Calculated properties

## YInN2 (P21/m), -1.5% biaxial strain in the (010) plane
DFT (r2SCAN) results
energy relative to the unstrained cell: 7.125 meV/atom
mean in-plane stress, positive in tension: -5.522 GPa

## In₃Ga₂AlP₆ (C222)
HSE06+D3(BJ)-ATM results
theoretical smallest direct gap: 2.075 eV

## In₂AlBSb₄ (Cm)
PET-OMAD-S (machine-learned potential) results
formation energy: 0.17 eV per atom

## HfLu (P-6m2)
MACE-MPA-0 (machine-learned potential) results
volume: 25.2 Å³ per atom

## wurtzite ZnO
HSE06@PBE results
theoretical smallest direct gap: 2.506 eV
experiment: band gap = 3.35 eV (wurtzite, 300 K, direct)

## Pd₈PI (P-4), uniaxial strain ∥ [110]: -2%
PET-MAD-S 1.6 (machine-learned potential) results
energy relative to the unstrained cell: 2.428 meV/atom
uniaxial stress, positive in tension: -2.335 GPa

## 15R-SiC (R3m)
BLYP results
theoretical smallest direct gap: 3.546 eV
experiment: SiC (cubic, F-43m): smallest direct gap = 6.0 eV (300 K)

## Nb3TaSi8 (C222)
PET-OMat-S (machine-learned potential) results
bulk modulus: 172 GPa

## Co₄Pd₃Ni (Amm2), ε_biax = -3% in the (001) plane, all other strains zero
DFT-PBEsol results
mean distance to the nearest neighbour: 2.442 Å
shortest distance from Pd to its first shell of neighbours: 2.421 Å
longest distance from Pd to its first shell of neighbours: 2.765 Å

## WMoS2Se2 (P-6m2)
PET-OMAD-S+D3(BJ) (machine-learned potential) results
elastic constant C44: 28.65 GPa
Poisson's ratio (Hill average): 0.234

## VWSi₂ (Pmmm)
DFT-PBE results
formation energy: -0.07 eV per atom

## Mn₂Fe₃CoNi₄ (P4mm)
DFT-PBE results
magnetic moment: 1.28 μB per atom

## SrAl₂ZrO₆ (Imm2), under an applied pressure of 6 GPa
DFT-PBE results
longest distance from Al to its first shell of neighbours: 2.018 Å
change in volume: -3.352 %

## TiS₂ (P-3m1), +1.2% (0001) biaxial strain
GFN1-xTB (tight binding) results
remark: doubtful: it relaxed to a cell whose proportions differ from the given one's by over 8%
lowest optical phonon at the zone centre (negative if imaginary): 216.8 cm⁻¹

## cubic BaFeO3 (Pm-3m), spins alternating (111) planes
BLYP results
density of states within about 0.4 eV of the Fermi level: 0.350 states/eV per atom
largest spin moment on one atom: 2.997 μB
energy relative to the ferromagnetic start: 205.3 meV per Fe atom

## ZrSi₂O₆ (C222)
r2SCAN+rVV10 results
volume: 16.9 Å³ per atom

## ordered W₀.₂₅Mo₀.₇₅O₃ (Pm)
DFT-PBEsol results
remark: doubtful: it includes the strain energy of another functional's geometry
formation energy: -1.99 eV per atom

## AlB2-type NbB2 (P6/mmm)
DFT-PBE results
volume: 9.2 Å³ per atom

## R-Nb₂O₅ (C2/m), [100] axis strained by +2%, remaining dimensions unchanged
PW91 results
theoretical smallest direct gap: 2.548 eV
experiment: unstrained Nb2O5 (orthorhombic, Pbam): band gap = 3.5 eV

## hexagonal LaCl₃, ε_biax = +3.6% in the (0001) plane, all other strains zero
DFT-PBEsol results
theoretical band gap: 3.53 eV
experiment: unstrained LaCl3 (P63/m): optical gap = 6.53 eV (10 K, luminescence excitation spectrum)

## B₂NAs (P-4m2), +1% (110) biaxial strain
DFT-PBEsol results
volume: 9.6 Å³ per atom

## InAlO₃ (R3)
MACE-MPA-0 (machine-learned potential) results
formation energy: -2.34 eV per atom

## Cu₂Al₃ (P-3m1)
DFT-PBEsol results
theoretical band gap: 0.00 eV

## ordered Hf₀.₅Zr₀.₅S₂, nanosheet, biaxial strain ε∥ = +2%
DFT (LDA) results
electron affinity: 5.39 eV

## BiVAs2Cl2 (Pm), on the lattice of LuVAs2Cl2
PBE+D3(BJ) results
density of states within about 0.2 eV of the Fermi level: 0.577 states/eV per atom
spin polarisation near the Fermi level: 23.49 %
largest spin moment on one atom: 1.666 μB

## SnGe7Pb4 (P3m1)
rev-vdW-DF2 results
remark: doubtful: it includes the strain energy of another functional's geometry
formation energy: 0.28 eV per atom

## Ga₂PN (Ima2), C2-ordered
DFT-PBEsol results
formation energy: -0.25 eV per atom

## β-Si₃N₄ (P6₃/m), -1.2% (0001) biaxial strain
HSE06@PBE results
theoretical smallest direct gap: 5.916 eV
experiment: unstrained Si3N4 (c (cubic), Fd-3m): band gap = 4.8 eV

## HfZr₂V₂N₅ (R-3m), +1.5% (11-20) biaxial strain
PET-MAD-S 1.6 (machine-learned potential) results
energy relative to the unstrained cell: 6.625 meV/atom
mean in-plane stress, positive in tension: 6.466 GPa

## WSiC₂ (Pm), uniaxial strain ∥ [010]: +1%
DFT (r2SCAN) results
density of states within about 0.4 eV of the Fermi level: 0.316 states/eV per atom
energy relative to the unstrained cell: 1.112 meV/atom
uniaxial stress, positive in tension: 3.244 GPa

## WNbTe₄ (P-6m2)
rev-vdW-DF2 results
lowest optical phonon at the zone centre (negative if imaginary): 24.63 cm⁻¹

## NiAs-type CrTe (P63/mmc), -1% biaxial strain in the (0001) plane
DFT-PBE results
remark: not the ground state
lattice constant a: 4.105 Å
lattice constant c: 6.082 Å
density: 6.719 g/cm³
mean distance to the nearest neighbour: 2.816 Å
shortest distance from Cr to its first shell of neighbours: 2.816 Å
longest distance from Cr to its first shell of neighbours: 3.041 Å
experiment: unstrained CrTe (P63/mmc): a = 3.981 Å